DFT results

At the hybrid DFT (HSE06) level, NbRu2CoAl2 (Pmma) shows a calculated energy gap of 0.0 eV. At the r²SCAN0 level, SnZnSeTe (Cc) shows a calculated direct gap Eg,dir of 1.904 eV. At the MACE-MPA-0 (machine-learned potential) level, inverse perovskite Ca3SnO shows a volume per atom of 23 Å3/atom. As measured, Ca3SnO (Pm-3m) has a volume of 22.59 Å³/atom (diffraction). At the DFT (PBEsol) level, Mg3In2Ge3 (Immm) (on the lattice of Mg3In2Sn3) shows a calculated energy gap of 0.0 eV. At the DFT (PBEsol) level, NaGdSe2 (R-3m) shows a polycrystalline shear modulus in the Voigt-Reuss-Hill approximation of 25.03 GPa, a Hill-averaged Young's modulus of 62.07 GPa, a c11 of 87.67 GPa, a c12 of 23.63 GPa, a c13 of 22.58 GPa and a c33 of 54.18 GPa. According to mBEEF, Co7RhNi2 (P3m1) (remark: doubtful: it includes the strain energy of another functional's geometry) has an enthalpy of formation of 0.0 eV per atom. According to HISS, C14H18Cu2Cl4N2 (C2/m) has a calculated direct gap Eg,dir of 1.870 eV. At the DFT (PBEsol) level, Hf2MoCo6Al3 (P4/mmm) (remark: doubtful) shows an enthalpy of formation of -0.4 eV per atom. According to DFT (r2SCAN), HfZr2CrC4 (P-1) (ordered C2/m structure) has a lattice parameter a of 3.268 Å, a unit cell dimension b of 5.568 Å, a cell parameter along the c axis of 5.572 Å, a volumetric mass density of 8.014 g/cm³ and an average nearest-neighbor distance of 2.245 Å. At the DFT (PBEsol) level, Co2Pd2Cu3 (Imm2) ([100] axis strained uniaxially by +1%) shows an electronic DOS in a window of about ±0.2 eV centered on the Fermi energy of 1.047 states/eV per atom, a spin polarization near EF of -69.83 %, a highest spin moment of any atom of 1.837 Bohr magnetons, a strain energy of 0.758 meV atom⁻¹ and a tension-positive uniaxial stress of 1.936 GPa. According to vdW-DF, Ta2Cd (I4/mmm) has an electronic DOS in a window of about ±0.2 eV centered on the Fermi energy of 1.194 states/eV per atom and a ⟨vF⟩ of 3.129 10⁵ m/s. At the DFT (PBEsol) level, VIr2 (Cmcm) shows an enthalpy of formation of -0.4 eV per atom. At the MACE-MPA-0 (machine-learned potential) level, BeLi2SiTe4 (I-42m) shows a c44 of 14.13 GPa, a ν (Hill average) of 0.319, a longitudinal wave velocity of the polycrystalline aggregate of 3.351 km/s, a transverse acoustic velocity vT in polycrystalline form of 1.729 km/s and a Debye temperature derived from elastic moduli of 190.6 K. At the DFT (PBEsol) level, Cs2KInH4 (Cm) shows an enthalpy of formation of -0.2 eV per atom. At the vdW-DF-cx level, Nb2IrGe2 (P4/mbm) shows an electronic DOS in a window of about ±0.2 eV centered on the Fermi energy of 0.832 states/eV per atom. At the MS0 level, Hf4CP (I4_1md) shows an electronic DOS in a window of about ±0.4 eV centered on the Fermi energy of 0.442 states/eV per atom. At the SevenNet-0 (machine-learned potential) level, Pb2BiNbO6 (C2/m) shows an enthalpy of formation of -1.7 eV per atom. According to hybrid DFT (HSE06), Zr3Ir2RhIn3 (P-62m) has an electronic DOS in a window of about ±0.2 eV centered on the Fermi energy of 0.187 states/eV per atom. According to DFT (r2SCAN), HfZrN2O (I4mm) has a calculated energy gap of 2.2 eV. According to HSE03, CoPtRu2Al4 (P4mm) (in the unit cell of CoPtNi2Al4) has a calculated energy gap of 0.0 eV. According to DFT (PBEsol), AgMgPS2O2 (C2) has a volume per atom of 18 Å3/atom. At the MGGAC level, TiSiO4 (Cmmm) shows a harmonic mean of the directional hole effective masses of 1.705 m_e. According to MACE-MPA-0 (machine-learned potential), HfPdGa (P-62m) (remark: doubtful: it relaxed to a cell whose proportions differ from the given one's by over 8%) has an incompressibility of 147 GPa. At the hybrid DFT (HSE06) level, ilmenite-type CaSnO3 (shear strain of +0.75% between the [0001] and [1-100] directions) shows an average nearest-neighbor distance of 2.099 Å, a shortest Ca–X distance (X in the first shell) of 2.290 Å and a longest Ca bond length in the first coordination shell of 2.482 Å.